Calculated properties

In₇PAsSb₅ (space group P1), v_Sb[0] (site 3 of 5), 28-atom host supercell
functional: HSE
calculated widest DOS gap near the Fermi level E_F: 0.237 eV
calculated energy gap between occupied and unoccupied states: 0.000 eV

In₂AlPAs₂ (space group P1), Sn_Al (next to 4 As), 1/4 substitution
functional: HSE
calculated widest DOS gap near the Fermi level E_F: 0.740 eV
calculated energy gap between occupied and unoccupied states: 0.000 eV

beta-zinc diphosphide, Be_P (site 1 of 4), 1/32 substitution
functional: GGA-PBEsol
calculated widest DOS gap near the Fermi level E_F: 0.729 eV
calculated energy gap between occupied and unoccupied states: 0.000 eV
measured: undoped ZnP2 (beta, monoclinic, P21/c): band gap = 1.6 eV (exciton optical spectroscopy)

Sc₃GaO₆ (space group Cmc2₁), Al_Ga, 1/4 substitution
functional: r²SCAN
calculated widest DOS gap near the Fermi level E_F: 4.579 eV
calculated energy gap between occupied and unoccupied states: 4.579 eV